{"formula": "AuH4WNS4", "sg": "I-4, #82", "xc": "MACE-MPA-0+D3(BJ) (machine-learned potential)", "remark": "without LO-TO splitting", "top optical phonon [cm⁻¹]": 3222}
{"formula": "EuZnSi (europium zinc silicide)", "sg": "P63/mmc, #194", "experiment": "volume 23.02 Å³/atom (diffraction)", "xc": "r²SCAN", "volume [Å³ per atom]": 22}
{"formula": "intermetallic CaLaCoCu", "sg": "C2, #5", "xc": "LDA", "calculated band gap [eV]": 0.0}
{"formula": "CaGeO", "sg": "P4/nmm, #129", "xc": "r²SCAN", "resistivity times mean free path, ρλ (along c) [10⁻¹⁶ Ω m²]": 838.5}
{"formula": "intermetallic Ag4Cd2InGa", "sg": "Cmmm, #65", "xc": "GGA-PBEsol", "energy of formation [eV per atom]": 0.0}
{"formula": "K2AcLaS4", "sg": "P2/m", "xc": "MACE-MPA-0 (machine-learned potential)", "remark": "without LO-TO splitting", "top optical phonon [cm⁻¹]": 242}
{"formula": "Mg3ZnSTe3", "sg": "R3m, #160", "xc": "LDA", "remark": "doubtful: it includes the strain energy of another functional's geometry", "energy of formation [eV per atom]": -0.8}
{"formula": "Mo2ZrCN2", "sg": "P3m1", "xc": "r²SCAN", "energy of formation [eV per atom]": -0.6}
{"formula": "Hf2Zr2O (hafnium zirconium oxide)", "sg": "P4/mmm, #123", "xc": "GGA-PBEsol", "bulk modulus [GPa]": 142}
{"formula": "intermetallic Au3Zn2Al", "sg": "Cmmm, #65", "xc": "r²SCAN", "volume [Å³ per atom]": 16}
{"formula": "RuCu2Al", "sg": "F-43m", "xc": "HSE", "energy of formation [eV per atom]": -0.2}
{"formula": "La4P3Se", "sg": "I4/mmm, #139", "case": "constrained to the Y4P3Se lattice", "xc": "GGA-PBEsol", "calculated band gap [eV]": 0.0}
{"formula": "Mg8SeSTe6", "sg": "Pm, #6", "xc": "HSE", "volume [Å³ per atom]": 31}
{"formula": "BaCaLa2Au", "sg": "P4/mmm", "xc": "LAK", "density of states within about 0.2 eV of the Fermi level [states/eV per atom]": 1.215}
{"formula": "RhSi2 (rhodium silicide)", "sg": "Fm-3m, #225", "xc": "HSE", "volume [Å³ per atom]": 15}
{"formula": "FrRb2TaO4 (francium rubidium tantalum oxide)", "sg": "I-42m, #121", "xc": "GGA-PBEsol", "energy of formation [eV per atom]": -2.2}
{"formula": "intermetallic Mg3Cu6AlGa2", "sg": "C2/m, #12", "xc": "GGA-PBEsol", "volume [Å³ per atom]": 14}
{"formula": "intermetallic CaLaPdAg", "sg": "F-43m, #216", "xc": "HSE", "elastic constant C44 [GPa]": 19.10, "Poisson's ratio (Hill average)": 0.334, "longitudinal speed of sound in a polycrystal [km/s]": 3.538, "transverse speed of sound in a polycrystal [km/s]": 1.768, "elastic Debye temperature [K]": 201.3}
{"formula": "Sr2CdO2ClBr", "sg": "I4mm, #107", "xc": "GGA-PBEsol", "static permittivity": 23}
{"formula": "NaCaP (sodium calcium phosphide)", "sg": "P4/nmm, #129", "xc": "GGA-PBEsol", "remark": "without LO-TO splitting", "top optical phonon [cm⁻¹]": 249}
{"formula": "Pd2AuIn3", "sg": "P-3m1", "xc": "HSE", "bulk modulus [GPa]": 104}
{"formula": "Hf2RhGa", "sg": "P4/mmm", "xc": "PET-OMAD-S (machine-learned potential)", "elastic constant C11 [GPa]": 161.1, "elastic constant C12 [GPa]": 161.9, "elastic constant C13 [GPa]": 115.6, "elastic constant C33 [GPa]": 182.1, "elastic constant C44 [GPa]": 37.44}
{"formula": "wurtzite ZnTe", "sg": "P63mc", "experiment": "ZnTe (P63mc): band gap 2.3 eV (nanostructure, micro-photoluminescence of single nanowires at room temperature)", "xc": "GGA-PBEsol", "calculated band gap [eV]": 1.3}
{"formula": "NbWMo2Se8 (niobium tungsten molybdenum selenide)", "sg": "Pmm2, #25", "xc": "r2SCAN+D3(BJ)", "volume [Å³ per atom]": 21}
{"formula": "BiYF6 (bismuth yttrium fluoride)", "sg": "Fm-3m, #225", "xc": "DD-RSH-CAM", "calculated smallest direct gap [eV]": 10.13}
{"formula": "Ba2InBiO6 (barium indium bismuth oxide)", "sg": "R-3, #148", "xc": "GGA-PBEsol", "volume [Å³ per atom]": 15}
{"formula": "Cs4Br3I", "sg": "Cmmm, #65", "xc": "evGW@r2SCAN", "calculated band gap [eV]": 7.2}
{"formula": "B3 BeSe", "case": "+2.4% (111) biaxial strain", "xc": "GGA-PBEsol", "volume [Å³ per atom]": 17}
{"formula": "intermetallic Ir2PdMg3", "sg": "Cmmm, #65", "xc": "r²SCAN", "density [g/cm³]": 10.42, "mean distance to the nearest neighbour [Å]": 2.680, "lattice constant a [Å]": 4.358, "lattice constant b [Å]": 13.10, "lattice constant c [Å]": 3.149, "mean distance from the Mg site to its 8 nearest neighbours [Å]": 2.690}
{"formula": "MgCd3Zr4Zn4", "sg": "I4mm", "xc": "HSEsol", "density of states within about 0.4 eV of the Fermi level [states/eV per atom]": 0.419, "energy of mixing from MgZrZn and CdZrZn in the P4/nmm structure [meV/atom]": -15.07}
{"formula": "Sc4S3O3", "sg": "C2", "xc": "HSE", "calculated smallest direct gap [eV]": 3.737, "hole mass (harmonic mean over directions) [m_e]": 0.657}
{"formula": "La2CuZnN", "sg": "P4/mmm", "xc": "HSE", "volume [Å³ per atom]": 21}